PBEsol run on 3R delafossite CuYO₂ finished: volume per atom = 15 Å3/atom
MACE-MPA-0 (machine-learned potential) run on SrCaSn₂O₆ [Pmma], Pmma ordering, 67% unlike pairs finished: formation energy = -2.4 eV per atom
PET-OMat-S (machine-learned potential) run on LiInS₂ (lithium thioindate) [R3m] finished: lowest Γ-point phonon frequency excluding acoustic modes (imaginary reported as negative) = 60.95 1/cm
PBEsol run on TiNi4Al [F-43m], -2.4% biaxial strain in the (001) plane finished: volume per atom = 12 Å3/atom
HSE06 run on GeSi₂O₆ [C2] finished: calculated E_g (direct) = 6.918 eV
PBEsol run on CaCl₂ (calcium chloride) [Fm-3m], (001) biaxial strain, ε = +1% finished: lowest Γ-point phonon frequency excluding acoustic modes (imaginary reported as negative) = 151.1 1/cm, mean high-frequency relative permittivity = 3.197, zero-frequency electronic refractive index (directional average) = 1.788, birefringence n_∥ − n_⊥ relative to the optic axis = -0.002; vs experimental value: unstrained CaCl2 (Pnnm): refractive index 1.52 (at 589 nm, 298 K)
PBE run on KNbO₃ (potassium niobate) [Pm-3m] finished: volume per atom = 13 Å3/atom; vs experimental value: KNbO3 (P4mm): volume 12.98 Å³/atom (diffraction)
HSE06 run on Lu₂TaNbO₈ [P2] finished: calculated E_g (direct) = 5.303 eV